Calculated properties

DD-r²SCANH with spin-orbit coupling predicts that Ag7ZrF15 (space group #8) has a calculated band gap of 1.18 eV.
r²SCAN predicts that TaNi2Si2 (space group #139) has a density of 9.31 g/cm³, an energy above competing phases of 103 meV/atom, a cohesive energy of 5.84 eV/atom and a states at Fermi level of 0.44 per eV per atom.
r²SCAN predicts that Mn2Fe6S11 (space group #5) has a formation energy of -0.61 eV per atom.
GGA-PBE gives La2Cu2Tl (space group #65) a formation energy of -0.30 eV per atom.
HSE predicts that Li4AlVN4 (space group #10) (ISPIN = 1) has a calculated band gap of 0.89 eV.
r²SCAN+D4 gives (C2H6O)2(Br2) (space group #12) a density of 1.82 g/cm³ and an energy above competing phases of 221 meV/atom.
GGA-PBEsol predicts that Na2ZrGe2O7 (space group #15) has a formation energy of -2.23 eV per atom.
r²SCAN+rVV10 gives Ag3Hg2In3Te8 (space group #81) (remark: the crystal is unstable) an energy to give off solid Te of 0.22 eV per Te atom.
In the lab, Fe2O(BO3) (P21/c) shows a volume of 9.83 Å³/atom (diffraction). r²SCAN gives Fe2O(BO3) (space group #62) a volume of 9.7 Å³ per atom.
r²SCAN+U predicts that Na5Mn24O48 (space group #83) (element: Na) has a mean binding energy of the Na of 3.17 eV per atom, a mean voltage for removing all the Na of 3.17 V, a swelling with the Na, against the emptied crystal of 2.3 %, an energy above rivals with all the Na removed of 8 meV per atom and a largest strain on taking out all its Na of 1.8 %.
r²SCAN+rVV10 predicts that Co3CrO8H4 (space group #146) has a largest atomic moment of 2.41 μB, a magnetisation of 0.33 T and a lead of parallel spins over the best other order of 1 meV per magnetic atom.
r²SCAN gives TaCrSi (space group #62) a shear modulus of 128 GPa and a Young's modulus of 312 GPa.
r²SCAN predicts that TaWC2 (space group P63mc) has a formation energy of -0.37 eV per atom.
r²SCAN+U gives K2NbVCl6 (space group #12) a density of 2.79 g/cm³ and an energy above competing phases of 91 meV/atom.
r²SCAN+rVV10 gives Zn(IO3)2 (space group #4) a formation energy of -0.68 eV per atom.
In experiments on KAuF4 (I4/mcm), the density is 5.07 g/cm³ (KBrF4 type, powder, X-ray density). GGA-PBE gives KAuF4 (space group #140) a density of 4.64 g/cm³, an energy above competing phases of -117 meV/atom and a cohesive energy of 3.23 eV/atom.
r²SCAN+U+rVV10 predicts that KMnO2 (space group #12) has a largest atomic moment of 3.33 μB, a magnetisation of 0.00 T and a lead of parallel spins over the best other order of -48 meV per magnetic atom.
HSE predicts that LuHfNbO6 (space group #9) has a calculated band gap of 4.94 eV.
r²SCAN gives CaNi2RhO6 (space group #5) a formation energy of -1.50 eV per atom.
GGA-PBE predicts that CaMgNiSn (space group F-43m) has a calculated band gap of 0.00 eV.
r²SCAN predicts that Cr3TeBr7 (space group P3m1) (remark: the magnetic order is undecided) has a net magnetic moment of 0.82 μB per atom.
GGA-PBE gives YCu2O4 (space group I41/a) a largest atomic moment of 0.40 μB, a magnetisation of 0.00 T, a size of the spin polarisation at Fermi level of 0.0 % and a lead of parallel spins over the best other order of -1 meV per magnetic atom.
r²SCAN gives Zr5Sn3Si (space group #193) a calculated band gap of 0.00 eV.
HSE gives Ga3RhO6 (space group #146) a calculated band gap of 3.86 eV.